First-principles data

DFT (PBE) run on tetragonal Fe2Pd7Cu19 (P4mm) finished: formation energy = -0.08 eV/atom
DFT (PBE) run on 1T-titanium diselenide, pressurized to 2 GPa finished: mean atomic volume = 21.3 Å³ per atom [lab value: TiSe2 (P-3m1) at ambient pressure: volume 21.60 Å³/atom (diffraction)]
rigid-ion Morse (force field) run on rhombohedral CuAlTi2O6 (R3), (0001) biaxial strain, ε = -0.75% finished: mean atomic volume = 9.4 Å³ per atom
SevenNet-0 (machine-learned potential) run on trigonal Ge3SSeTe (P3m1) finished: mean atomic volume = 25.2 Å³ per atom
DFT (PBE) run on orthorhombic MnZnO2 (Pmc2_1), (001) biaxial strain, ε = -1% finished: cell length a = 3.303 Å, cell length b = 5.731 Å, lattice parameter c = 5.451 Å, theoretical density = 4.902 g/cc, nearest-neighbor distance averaged over all atoms = 2.016 Å, shortest O–neighbor distance in the first coordination shell = 2.002 Å
DFT-LDA run on monoclinic SiGe5N8 (Pm) finished: computed smallest direct gap = 3.137 eV
r2SCAN+D3(BJ) run on trigonal Ga5AlN5P (P3m1), pressurized to 4 GPa finished: electronic DOS in a window of about ±0.4 eV centered on the Fermi energy = 0.041 states/eV per atom
HSE06@PBE run on rhombohedral Na2TaNbO6 (R3), (0001) biaxial strain, ε = +2% finished: computed E_gap = 4.53 eV
HSE06@PBE run on monoclinic Cd2SSe (Pm), uniaxially strained by -0.5% along [100] finished: computed smallest direct gap = 1.633 eV
GFN1-xTB (tight binding) run on rhombohedral In5Al3P8 (R3m), R3m chemical order, 25% hetero-pairs finished: mean atomic volume = 24.6 Å³ per atom
PBE+D3(BJ) run on trigonal W3MoS2Se6 (P3m1) finished: cell length a = 3.244 Å, lattice parameter c = 25.21 Å, theoretical density = 8.566 g/cc, nearest-neighbor distance averaged over all atoms = 2.491 Å
DFT (PBEsol) run on trigonal InAl5N5Sb (P3m1), (0001) biaxial strain, ε = -1% finished: cell length a = 3.136 Å, lattice parameter c = 18.77 Å, theoretical density = 4.587 g/cc, nearest-neighbor distance averaged over all atoms = 1.982 Å, shortest Sb–neighbor distance in the first coordination shell = 2.858 Å, longest Sb–X distance (X = first-shell neighbor) = 3.536 Å
PBE+D4 run on monoclinic Ga2In2PAs3 (Cm) finished: computed E_gap = 0.00 eV
r2SCAN meta-GGA run on tetragonal LaTaO4 (lanthanum tantalate) (P-4m2) finished: electron effective mass m* = 0.87 m_0
r2SCAN meta-GGA run on hexagonal Ni2Sn (P6_3/mmc) finished: mean atomic volume = 13.6 Å³ per atom
WC run on hexagonal TaNb4N5 (P-6m2) (remark: doubtful) finished: electronic DOS in a window of about ±0.2 eV centered on the Fermi energy = 0.098 states/eV per atom